Measurements on BaBr2 (Pnma) find a formation enthalpy of -757.2 kJ/mol (quoted from a thermochemical compilation). cotunnite-type barium bromide was studied in vdW-DF-cx, where its E$_{f}$ equals -2.3 eV/atom.
Within r2SCAN0, L21 Pd$_{2}$ZrAl is found to have an E$_{f}$ of -1.0 eV/atom.
orthorhombic perovskite neodymium gallate was studied in MS2, where its E$_{f}$ equals -2.7 eV/atom.
Experiment gives Ni3B (Pnma) a formation enthalpy of -88.9 kJ/mol (orthorhombic, 298 K). trinickel boride (Ni$_{3}$B) [No. 62] was studied in hybrid DFT (HSE06), where its E$_{f}$ equals -0.1 eV/atom.
Measurements on CdGeAs2 (I-42d) find a formation enthalpy of -64.8 kJ/mol, or -0.168 eV/atom. chalcopyrite cadmium germanium arsenide was studied in DFT (LDA), where its E$_{f}$ equals -0.1 eV/atom.
As measured, Re2O7 (P212121) has a formation enthalpy of -1240.1 kJ/mol, or -1.4281 eV/atom (298 K). Within optB86b-vdW, rhenium(VII) oxide (Re$_{2}$O$_{7}$) [No. 19] is found to have an E$_{f}$ of -1.6 eV/atom.
Within HSE06+D3, calcite-type FeBO3 [R-3c] (remark: D3 may have made this false) is found to have an E$_{f}$ of -2.1 eV/atom.
Within BLYP, ilmenite NaBiO3 [R-3] is found to have an E$_{f}$ of -1.2 eV/atom.
Cu$_{3}$Mg(OH)$_{6}$Cl$_{2}$ [No. 164] was studied in HSE06+D3, where its E$_{f}$ equals -1.2 eV/atom.
In the lab, CuWO4 (P-1) shows a formation enthalpy of -1105 kJ/mol (298 K). triclinic copper tungstate was studied in BLYP, where its E$_{f}$ equals -1.7 eV/atom.
Within DFT (LDA), Cs3Cu2I5 [Pnma] (remark: it relaxed far from the starting structure) is found to have an E$_{f}$ of -1.0 eV/atom.
Within BEEF-vdW, LaAl [No. 63] is found to have an E$_{f}$ of -0.4 eV/atom.